Benchmark for IrSb2C3O3F13 (P-1)

Volume: calculated: r2SCAN+rVV10 15.01 Å³/atom | expt.: 15.82 Å³/atom (103 K, diffraction)